C6H16N2O6P2Pb (C2/c): calculated and measured properties

Volume: experiment: 9.24 Å³/atom (100 K, diffraction) | calculated: r2SCAN+rVV10 9.05 Å³/atom